First-principles data

DFT (r2SCAN) gives Sc2ZrSi2 (P4/mbm) a largest atomic magnetic moment of 0.27 μB, a magnetization of 0.00 T, an abs(P(E$_F$)) of 0.0 % and a min(E$_{non}$-FM) − E$_{FM}$ of -5 meV per magnetic atom. DFT (r2SCAN) predicts that quaternary Heusler MnCoNiSn has a largest atomic magnetic moment of 3.79 μB, a magnetization of 1.26 T, an abs(P(E$_F$)) of 40 % and a min(E$_{non}$-FM) − E$_{FM}$ of 103 meV per magnetic atom. Measurements on it find a saturation moment per atom of 1.2 μB (5 K, magnetisation isotherm to 50 kOe). DFT (r2SCAN) predicts that Y$_5$Pt$_3$ (P4/ncc) (remark: the magnetic order is undecided) has a largest atomic magnetic moment of 0.04 μB, a magnetization of 0.02 T, an abs(P(E$_F$)) of 5 % and a min(E$_{non}$-FM) − E$_{FM}$ of 3 meV per magnetic atom. r2SCAN+rVV10 gives LuTaC (P3m1) a largest atomic magnetic moment of 0.05 μB, a magnetization of 0.09 T, an abs(P(E$_F$)) of 71 % and a min(E$_{non}$-FM) − E$_{FM}$ of 11.8 meV per magnetic atom.